compound  symmetry  case  theory  remark  result  observed
Hf2MoPd  Fm-3m  -  PET-OMat-S (machine-learned potential)  -  Voigt–Reuss–Hill shear modulus 62.91 GPa; Hill-averaged Young's modulus 166.6 GPa; stiffness matrix element C11 240.9 GPa; stiffness matrix element C12 116.7 GPa; stiffness matrix element C44 63.46 GPa; VRH Poisson's ratio 0.324  -
3R-MoTe2  -  under 6 GPa pressure  r²SCAN+rVV10  -  volume per atom 23.2 Å³/atom  MoTe2 (P63/mmc) at ambient pressure: volume = 24.96 Å³/atom (diffraction)
Cd4SSe2Te  R3m  under biaxial strain of +1% in the (10-10) plane  DFT (r2SCAN)  without LO-TO splitting  highest-frequency Γ mode without LO–TO splitting 268 cm-1  -
AlV5  Cmmm  -  WC  -  DOS within ~0.2 eV of EF 1.007 states/eV per atom  -